Calculations on Heusler TmAu2In with DFT (PBEsol) yield a formation energy of -0.66 eV per atom. Calculations on Hf3CN2 (C2/m, monoclinic) with AM05 yield a formation energy of -1.76 eV per atom. Calculations on a two-dimensional crystal of InGaS2 with DFT (PBE) yield a lowest ω_opt(Γ) (< 0 if imaginary) of 54.05 cm^-1. Calculations on Sn2SbCl (P-6m2) with DFT (LDA) yield a G_Hill of 13.73 GPa, a VRH Young's modulus of 37.39 GPa, an elastic stiffness coefficient c11 of 60.28 GPa, an elastic stiffness coefficient c12 of 36.05 GPa, an elastic stiffness coefficient c13 of 40.80 GPa and an elastic stiffness coefficient c33 of 49.47 GPa. Calculations on Ba3CoNbO7 (Aea2, orthorhombic) with PBE+U yield a mean atomic volume of 15.6 Å³ per atom. With DFT (PBEsol), we obtain for Zr2TaCo2Si3 (Cmc21) (-1.6% biaxial strain in the (001) plane) a mean atomic volume of 14.2 Å³ per atom. With DFT (PBE), we obtain for MgP2Cr2O10 (P1, triclinic) a maximum site-projected spin moment of 2.032 μ_B. Calculations on InGaAlN3 (Imm2, orthorhombic) with DFT (PBE) yield a hole effective mass m_h* harmonically averaged over directions of 0.372 m0. Calculations on YSc2N3 (C2/m, monoclinic) (-0.5% biaxial strain in the (100) plane) with DFT (PBE) yield a maximum distance from Sc to its first-shell neighbors of 2.325 Å and a strain component in the direction normal to (100) of 0.225 %. Calculations on a two-dimensional crystal of InS with rSCAN yield an electron affinity (EA) of 3.70 eV. With vdW-DF-cx, we obtain for h-BN (P6_3/mmc, hexagonal) (remark: without LO-TO splitting) a highest optical phonon frequency at Γ of 1386 cm^-1. When it is measured, the highest zone-centre phonon is 1366 cm⁻¹ (hexagonal, AA' stacking, Raman spectroscopy). Calculations on PbZrNAs (P3m1, trigonal) with rev-vdW-DF2 yield a mean atomic volume of 22.4 Å³ per atom.